Calculated properties

crystal & symmetry & case & lab value & theory & remark & result \\
\hline
CdIn$_2$Te$_4$ & P1 & - & - & DFT (PBE) & - & ΔH$_f$ -0.37 eV per atom \\
hcp Ag & P63/mmc & - & - & r2SCAN meta-GGA & - & lowest q = 0 optical phonon frequency ν$_{opt}$ (minus sign if imaginary) 68.98 cm-1 \\
GeSiN2O & Cm & -3.6% biaxial strain in the (001) plane & - & PET-MAD-S 1.6 (machine-learned potential) & - & atomic volume 12.2 A^3/atom \\
W6PtPd & P4/mmm & - & - & DFT (PBEsol) & - & N(E) within ~0.2 eV of E$_F$ 0.779 states/eV per atom \\
ordered Si$_{0.5}$Ge$_{0.5}$ & P6$_3$/mmc & - & - & DFT (PBEsol) & - & atomic volume 18.2 A^3/atom \\
K$_2$AgBi & Cmcm & [100] axis strained uniaxially by -1.5% & - & DFT (PBE) & - & harmonic mean of the directional hole effective masses 1.263 mₑ; energy difference ΔE with respect to the unstrained lattice 0.849 meV atom⁻¹; uniaxial stress (+ tensile, − compressive) -0.487 GPa \\
orthorhombic ZnSiN$_2$ & - & +0.8% equibiaxial strain in (010) & - & r2SCAN meta-GGA & - & energy difference ΔE with respect to the unstrained lattice 1.688 meV atom⁻¹; mean in-plane stress (negative in compression) 3.358 GPa \\
CSi$_3$ & P3m1 & +2.4% equibiaxial strain in (0001) & - & MACE-MPA-0 (machine-learned potential) & - & atomic volume 15.1 A^3/atom \\
RuCo$_4$Si$_{10}$ & R-3m & [0001] axis strained uniaxially by +3% & - & DFT (PBE) & - & calculated band gap 0.00 eV \\
alpha-NaOH & Cmcm & - & NaOH (P21/m): volume 10.98 Å³/atom (diffraction) & r2SCAN meta-GGA & - & atomic volume 10.3 A^3/atom \\
Sc2GaAlO6 & R3 & -1.5% biaxial strain in the (0001) plane & - & MACE-MPA-0 (machine-learned potential) & - & atomic volume 10.4 A^3/atom \\
CoTaSi$_2$ & Pmmm & - & - & PET-OMat-S (machine-learned potential) & without LO-TO splitting & highest Γ-point phonon frequency 371 cm-1 \\
In$_2$GeSiO$_7$ & Cm & -1.5% equibiaxial strain in (001) & - & DFT-LDA & - & calculated smallest direct gap 2.538 eV \\
Pb$_5$C$_3$Ge$_2$ & P3m1 & - & - & MACE-MPA-0 (machine-learned potential) & - & atomic volume 23.4 A^3/atom \\
wurtzite GaSb & P6$_3$mc & external pressure of 2 GPa & - & r2SCAN meta-GGA & - & atomic volume 27.8 A^3/atom \\
Si$_3$Ge$_2$C$_3$ & Cmm2 & (001)-plane biaxial strain: +1.5%, cell clamped out of plane & - & GFN1-xTB (tight binding) & - & energy difference ΔE with respect to the unstrained lattice 6.228 meV atom⁻¹; mean in-plane stress (negative in compression) 4.528 GPa \\
GaB5N3P3 & P3m1 & at 4.5 GPa & - & GFN1-xTB (tight binding) & - & atomic volume 9.8 A^3/atom \\
GeSc$_2$Te$_4$ & I-4m2 & +0.8% equibiaxial strain in (001) & - & DFT (PBEsol) & - & a-axis length 5.878 Å; c-axis lattice parameter 11.52 Å; mass density 5.616 g/cm^3; mean NN distance 2.878 Å; minimum distance from Sc to its nearest neighbors 2.845 Å; maximum distance from Sc to its first-shell neighbors 2.939 Å \\
TaMoSe$_4$ & - & 2D form, +2% in-plane uniaxial strain perpendicular to the shortest lattice vector, other dimensions fixed & - & DFT-LDA & - & N(E) within ~0.2 eV of E$_F$ 0.603 states/eV per atom; energy difference ΔE with respect to the unstrained lattice 3.617 meV atom⁻¹; σ$_{2D}$ (uniaxial, tensile positive) 1.988 N/m \\
Co$_2$Pd$_{11}$Al$_5$ & C2/m & - & - & DFT (PBE) & - & a-axis length 24.40 Å; b-axis length 4.027 Å; c-axis lattice parameter 5.395 Å; β (conventional cell) 102.3 degrees \\
Bi2Te2Se & R-3m & -3% biaxial strain in the (0001) plane & unstrained Bi2Te2Se (kawazulite, rhombohedral tetradymite-type, R-3m): band gap 0.3 eV (single crystal, 295 K, infrared reflectance with Kramers-Kronig analysis) & LDA (VWN) & - & calculated band gap 0.22 eV \\
ordered Mg$_{0.2}$Zn$_{0.8}$S & R3m & - & - & r2SCAN meta-GGA & - & atomic volume 20.1 A^3/atom \\
La$_4$Ti$_3$O$_{12}$ & R-3 & - & volume 12.33 Å³/atom (diffraction) & DFT (PBE) & - & atomic volume 12.6 A^3/atom \\
H2TeO3 & P1 & - & - & DFT (PBEsol) & doubtful & maximum distance from H to its first-shell neighbors 1.058 Å \\
GaPt$_7$ & Fm-3m & - & - & MACE-MPA-0 (machine-learned potential) & - & isotropic shear modulus μ (Hill approximation) 60.74 GPa; Hill Young's modulus E$_H$ 167.9 GPa; single-crystal elastic constant C11 290.6 GPa; single-crystal elastic constant C12 209.7 GPa; single-crystal elastic constant C44 79.80 GPa; ν$_{VRH}$ 0.382 \\
ordered Ge$_{0.2}$Si$_{0.8}$ & R-3m & -1% equibiaxial strain in (0001) & - & GFN1-xTB (tight binding) & - & energy difference ΔE with respect to the unstrained lattice 2.480 meV atom⁻¹; mean in-plane stress (negative in compression) -1.805 GPa \\
ordered W$_{0.375}$Mo$_{0.625}$N & Cm & - & - & DFT (PBEsol) & - & ΔH$_f$ -0.56 eV per atom \\
Ba3CoTa2O9 & C2/m & - & Ba3CoTa2O9 (hexagonal (trigonal) triple perovskite, P-3m1): saturation moment per atom 0.1033 μB (powder, 2.1 K, magnetisation isotherm) & PBE+U & - & magnetic moment 0.20 Bohr magnetons per atom \\
Cu3Al5 & Pm & +1% uniaxial strain along [100] & - & DFT (PBE) & doubtful & energy difference ΔE with respect to the unstrained lattice 0.611 meV atom⁻¹ \\
SnO & - & sheet, +2% biaxial strain in its plane & - & DFT (PBE) & - & E$_{vac}$ − E$_{VBM}$ 5.34 eV \\
PbSi$_3$C$_2$Ge$_2$ & P3m1 & at the lattice parameters of SnSi$_3$C$_2$Ge$_2$ & - & DFT (PBEsol) & - & mean NN distance 2.160 Å; mean distance d$_{avg}$ of the 10 nearest atoms from the Pb site 3.136 Å \\
SnGe4Si & P21 & - & - & r2SCAN meta-GGA & doubtful: the gap is so narrow that the bands may be inverted & harmonic mean of the directional hole effective masses 0.082 mₑ \\